Calculated properties

Sn2Te2SeS (Pm) was studied in PBE, where its cell volume per atom equals 31.2 Å³/atom.

Within PBE, molybdenum diboride (P63/mmc) is found to have a cell volume per atom of 9.2 Å³/atom. As measured, MoB2 (P6/mmm) has a volume of 8.14 Å³/atom (diffraction).

rock-salt rubidium chloride (Fm-3m) was studied in PBE, where its cell volume per atom equals 37.5 Å³/atom. When it is measured, the volume is 35.63 Å³/atom (diffraction).

Within PBEsol, intermetallic Li2AuSn (F-43m) (-2.4% (111) biaxial strain) is found to have a cell volume per atom of 16.1 Å³/atom. When unstrained Li2AuSn (F-43m) is measured, the volume is 16.68 Å³/atom (diffraction).

TiSiO4 (F-43m) (+0.75% biaxial strain in the (001) plane) was studied in LDA+U, where its cell volume per atom equals 20.6 Å³/atom.

ScSbO4 (P-4m2) was studied in PBEsol, where its cell volume per atom equals 10.8 Å³/atom.

MoWSe3Te (P3m1) (+2% (0001) biaxial strain) was studied in PBE+D3(BJ), where its cell volume per atom equals 21.4 Å³/atom.

Pb5Hf4ZrO15 (Cmm2) (+1% biaxial strain in the (001) plane) was studied in PBE, where its cell volume per atom equals 14.9 Å³/atom.

Within revPBE, bismuth-I is found to have a cell volume per atom of 38.2 Å³/atom. Experimentally, it has a volume of 35.38 Å³/atom (diffraction).

Within PBEsol, thallium cerium fluoride (Tl3CeF6) (Fm-3m) (at 1 gigapascals) is found to have a cell volume per atom of 21.9 Å³/atom.

CsKAgInCl6 (P42/mmc) was studied in PET-MAD-S 1.6 (machine-learned potential), where its cell volume per atom equals 28.5 Å³/atom.

Zr2InS3 (P-3m1) (+0.8% biaxial strain in the (10-10) plane) was studied in PBE, where its cell volume per atom equals 22.3 Å³/atom.

Within PBEsol, SnSiS (P4/nmm) (at 6 gigapascals) is found to have a cell volume per atom of 18.3 Å³/atom.

Cu15Al4 (P4/mmm) was studied in LDA, where its cell volume per atom equals 11.8 Å³/atom.

Within PBEsol, indium aluminum oxide (InAlO3) (R32) is found to have a cell volume per atom of 10.8 Å³/atom.

La2ScTiO6 (Pm) was studied in PBEsol, where its cell volume per atom equals 15.3 Å³/atom.

Within LDA, selenium (C2/m) is found to have a cell volume per atom of 21.5 Å³/atom. Experiment gives Se (P21/c) a volume of 30.13 Å³/atom (diffraction).

Within PBE, Na2H4NiSe2O10 (P-1) (+1% (100) biaxial strain) is found to have a cell volume per atom of 11.3 Å³/atom.

Within rigid-ion Morse (force field), SnGeSi2O8 (P3) (at 4 gigapascals) is found to have a cell volume per atom of 18.0 Å³/atom.

InBN2 (P-6m2) was studied in LDA, where its cell volume per atom equals 13.7 Å³/atom.

tungsten molybdenum oxide (W2MoO9) (Cmmm) was studied in PET-OMat-S (machine-learned potential), where its cell volume per atom equals 15.5 Å³/atom.

cubic barium fluoride (Fm-3m) was studied in PBE (remark: doubtful), where its cell volume per atom equals 20.7 Å³/atom. Experiment gives it a volume of 19.86 Å³/atom (diffraction).

hafnium titanium nitride (Hf3TiN2) (Amm2) was studied in PET-OMat-S (machine-learned potential), where its cell volume per atom equals 14.7 Å³/atom.

In3SbSe3Te3 (Cm) was studied in PBEsol, where its cell volume per atom equals 28.4 Å³/atom.